First-principles data

Within r²SCAN, As24BeGe16MnP8Zn14 (P1, triclinic) is found to have a compression modulus of 73 GPa. Ti2ZnBi (I4/mmm) was studied in r²SCAN, where its compression modulus equals 39 GPa. Within r²SCAN, BaC3F (P-3m1, trigonal) is found to have a compression modulus of 118 GPa. C8Hf4NaNb6Sn4 (P2/m, monoclinic) was studied in r²SCAN, where its compression modulus equals 101 GPa. Within r²SCAN, As10Cs3Ga13 (P4_2/mmc, tetragonal) is found to have a compression modulus of 53 GPa. Within r²SCAN, C3Hf2In3O2Sc7Sr2 (Pmm2, orthorhombic) is found to have a compression modulus of 76 GPa. Within r²SCAN, PdSe2 (Pa-3) is found to have a compression modulus of 91 GPa. Within r²SCAN, BaLaO8Y4 (Pmn2_1, orthorhombic) is found to have a compression modulus of 128 GPa. Within r²SCAN, D019 Ir3W is found to have a compression modulus of 382 GPa. Within r²SCAN, C2Hf2Sn2Ti (R-3m, rhombohedral) is found to have a compression modulus of 135 GPa. O25Re2Si4V4 (P-1, triclinic) was studied in r2SCAN+rVV10, where its compression modulus equals 25 GPa. OsRu (P-6m2, hexagonal) was studied in r²SCAN, where its compression modulus equals 386 GPa. Al11LiNa10O22 (Cm, monoclinic) was studied in r²SCAN, where its compression modulus equals 89 GPa. MnSi4Ti (F222, orthorhombic) was studied in r²SCAN, where its compression modulus equals 134 GPa. Within r²SCAN, B20 MnSi is found to have a compression modulus of 189 GPa. As measured, it has a bulk modulus of 164 GPa. cubic HfO2 (Fm-3m) was studied in r²SCAN, where its compression modulus equals 271 GPa. In the lab, HfO2 (PbCl2 type, Pnma) shows a bulk modulus of 340 GPa. Within r²SCAN, Ge2N16Si9Ti (Pm, monoclinic) is found to have a compression modulus of 233 GPa. Within r2SCAN+rVV10, rhombohedral CaO4U is found to have a compression modulus of 159 GPa. Within PBEsol, Ba2NNb2O5 (P4/mmm, tetragonal) is found to have a compression modulus of 189 GPa. MoSn15Ge16Si31N (P1) was studied in r²SCAN, where its compression modulus equals 73 GPa. ordered In0.25Ga0.75As0.75P0.25 (Pmn2_1, orthorhombic) was studied in r2SCAN+rVV10, where its compression modulus equals 74 GPa. BaCu4O8Rb2 (C2/m, monoclinic) was studied in r²SCAN, where its compression modulus equals 51 GPa. Within r²SCAN, La2Hf3Nb2N7 (Pm) is found to have a compression modulus of 222 GPa. C2Re3 (R-3m, rhombohedral) was studied in r²SCAN, where its compression modulus equals 423 GPa.